DFT results

## m-ZrO₂, -2.4% uniaxial strain along [010]
PET-OMat-S (machine-learned potential) results
volume per atom: 12 A^3/atom
experimental value: unstrained ZrO2 (P21/c): volume 11.72 Å³/atom (diffraction)

## CaInP [P3m1, No. 156]
DFT-PBEsol results
volume per atom: 25 A^3/atom